{"compound": "CuCd2GaTe4", "space_group": "I-4", "method": "HSE12s", "lowest optical phonon frequency at Γ (imaginary shown as negative) [1/cm]": 45.01}
{"compound": "barium copper silicide (Ba2CuSi)", "space_group": "R3m, no. 160", "system": "at the lattice parameters of Ba2PtSi", "method": "r2SCAN", "theoretical energy gap [eV]": 0.00}
{"compound": "K-Pb-Sn-Bi compound K2PbSnBi2", "space_group": "P3m1, no. 156", "method": "r2SCAN", "volume per atom [Å3/atom]": 39.4}
{"compound": "ordered KAgSe0.5Te0.5", "space_group": "P-6m2, no. 187", "method": "r2SCAN", "remark": "doubtful: the gap is so narrow that the bands may be inverted", "hole effective mass (harmonic mean over directions) [m₀]": 0.172}
{"compound": "Zr-Ag-Al compound Zr2AgAl", "space_group": "P4/mmm, no. 123", "method": "MS-B86bl", "volume per atom [Å3/atom]": 19.4}
{"compound": "lanthanum ruthenium germanide (LaRuGe2)", "space_group": "R-3m, no. 166", "system": "at the lattice parameters of LaNiGe2", "method": "PBEsol", "remark": "doubtful", "Drude plasma energy ħω_p averaged over directions [eV]": 4.284, "Drude plasma frequency for light polarized in the basal plane [eV]": 5.001, "Drude plasma energy ħω_p along the c axis [eV]": 2.243}
{"compound": "Pt-Pd-Ga compound Pt2PdGa", "space_group": "Fmmm, no. 69", "method": "PBEsol", "D(E) averaged from about 0.4 eV below to about 0.4 eV above EF [states/eV per atom]": 0.607, "G_VRH [GPa]": 62.29, "Hill-averaged Young's modulus [GPa]": 171.0, "ω_max(Γ) of the simulation cell [1/cm]": 238.3, "Poisson's ratio νH in the Hill approximation": 0.372, "isotropic aggregate VP [km/s]": 4.364}
{"compound": "mercury thallium lead chloride (HgTl2PbCl4)", "space_group": "C2/m, no. 12", "system": "(100) biaxial strain, ε = -1%", "method": "r2SCAN", "remark": "without LO-TO splitting", "top zone-centre optical mode [1/cm]": 197}
{"compound": "Na-Ir compound NaIr2", "space_group": "Fd-3m, no. 227", "method": "PET-MAD-S 1.6 (machine-learned potential)", "remark": "without LO-TO splitting", "top zone-centre optical mode [1/cm]": 240}
{"compound": "Na2MgSiTe4", "space_group": "I-42m", "method": "LDA+SOC", "formation energy from the elements [eV per atom]": -0.60}
{"compound": "In5Ga2As3Bi4", "space_group": "R3m, no. 160", "method": "PET-MAD-S 1.6 (machine-learned potential)", "remark": "without LO-TO splitting", "top zone-centre optical mode [1/cm]": 234}
{"compound": "nickel platinum silicide (NiPt3Si8)", "space_group": "Pm-3m, no. 221", "method": "PBEsol", "volume per atom [Å3/atom]": 15.2}
{"compound": "Ti2TaMo3", "space_group": "Pm", "method": "HSE06", "theoretical energy gap [eV]": 0.00}
{"compound": "Sc2AsO2", "space_group": "I4/mmm, no. 139", "method": "PBEsol", "formation energy from the elements [eV per atom]": -2.64}
{"compound": "Sc-Ag-Zn-Al compound ScAgZnAl", "space_group": "F-43m, no. 216", "system": "(001) biaxial strain, ε = +3%", "method": "LDA", "mean Fermi speed [10⁵ m/s]": 7.288, "E_strained − E_unstrained [meV atom⁻¹]": 8.067, "mean biaxial stress (tension positive) [GPa]": 3.018}
{"compound": "ordered BeZn0.5Cd0.5Se2", "space_group": "I-4, no. 82", "method": "HISS", "theoretical direct band gap [eV]": 3.703}
{"compound": "Ga3P2Sb", "space_group": "I-4m2, no. 119", "system": "(001) biaxial strain, ε = +0.8%", "method": "r2SCAN", "remark": "without LO-TO splitting", "top zone-centre optical mode [1/cm]": 348, "expt.": "Ga3P2Sb (alloy, F-43m): highest zone-centre phonon 335 cm⁻¹ (film, Raman scattering)"}
{"compound": "Li4Cs2BrCl5", "space_group": "I-42m, no. 121", "method": "HSE06", "crystal density [g/cc]": 2.883, "nearest-neighbor distance averaged over all atoms [angstrom]": 2.603, "a [angstrom]": 5.751, "c-axis lattice parameter [angstrom]": 19.18, "average distance from Br to its 2 nearest neighbors [angstrom]": 2.520, "average distance from Cl to its 2 nearest neighbors [angstrom]": 2.435}
{"compound": "Cr-Mo-Ni compound CrMoNi8", "space_group": "P4/m, no. 83", "method": "SevenNet-l3i5 (machine-learned potential)", "compression modulus [GPa]": 221}
{"compound": "Pt-Cu compound PtCu2", "space_group": "C2/m, no. 12", "method": "PBEsol", "volume per atom [Å3/atom]": 12.7}
{"compound": "zincblende MgSe", "system": "(110) biaxial strain, ε = +2%", "method": "PET-OMAD-S (machine-learned potential)", "E_strained − E_unstrained [meV atom⁻¹]": 4.210, "mean biaxial stress (tension positive) [GPa]": 1.314}
{"compound": "Al3AgP2Se2", "space_group": "P-4m2, no. 115", "method": "r2SCAN", "remark": "doubtful", "hole effective mass (harmonic mean over directions) [m₀]": 0.582}
{"compound": "ZrNb2Pd3Zn6", "space_group": "Imm2", "method": "PBEsol", "lowest optical phonon frequency at Γ (imaginary shown as negative) [1/cm]": 36.92}
{"compound": "Sc2Sr3O5Se", "space_group": "P4/mmm, no. 123", "system": "at the lattice parameters of Sr3Sc2O5Te", "method": "PBEsol", "lowest optical phonon frequency at Γ (imaginary shown as negative) [1/cm]": -39.72, "mean electronic dielectric constant ε∞": 4.826, "zero-frequency electronic refractive index (directional average)": 2.197, "Δn (ne − no)": -0.005}